Simulation summary

- MnCoNi2 [Pmmm]: GGA-PBEsol V/N 10.7 Å^3/atom
- Dy2IrNi [Fm-3m], +1% uniaxial strain along [001]: GGA-PBEsol maximum site-projected spin moment 4.691 μB
- tetragonal Ba2BiO6Sc [P4/mmm], P4/mmm chemical order, 67% hetero-pairs: r²SCAN+rVV10 (remark: doubtful: it includes the strain energy of another functional's geometry) E_rel (reference: P4/mmm ordering, 33% unlike pairs) -25.42 meV/atom
- tetragonal Bi2CdSi [P-4m2]: GGA-PBEsol enthalpy of formation 0.27 eV/atom
- rhombohedral Al2PSb [R3m], +1% equibiaxial strain in (0001): LDA lowest zone-center optical phonon frequency (negative if imaginary) 75.47 1/cm
- orthorhombic ruthenium diselenide (RuSe2) [Pnnm]: HSE06 computed Eg^dir 1.972 eV
- triclinic Li2NiO8W2 [P-1], -0.5% equibiaxial strain in (010): GGA-PBEsol V/N 10.1 Å^3/atom; vs measured: unstrained Li2NiO8W2 (P-1): volume 10.34 Å³/atom (diffraction)
- monoclinic Pt3SSe4Te [Cm], pressure: 2 GPa: r²SCAN computed band gap 0.00 eV
- trigonal BP2Sb [P-3m1]: LDA (remark: doubtful: it includes the strain energy of another functional's geometry) enthalpy of formation 0.04 eV/atom
- monoclinic Ge2PdPt3Si2 [Pm]: GGA-PBE V/N 16.1 Å^3/atom
- CdInAlO4 [R3m]: MACE-MPA-0 (machine-learned potential) bulk modulus 144 GPa
- BiSbSnTe4, isolated sheet, +3% in-plane uniaxial strain perpendicular to the shortest lattice vector: GGA-PBEsol electron effective mass m* 0.11 m_e